Calculated properties

| crystal | symmetry | method | result | expt. |
|---|---|---|---|---|
| rock-salt GaN | Fm-3m | r2SCAN+D4 | volume per atom 9 Å^3/atom | GaN (P63mc): volume = 11.52 Å³/atom (diffraction) |
| Al₃FeTb₅Dy₃ | P6₃mc, no. 186 | PBE | a-axis length 10.24 Å; c 6.821 Å | - |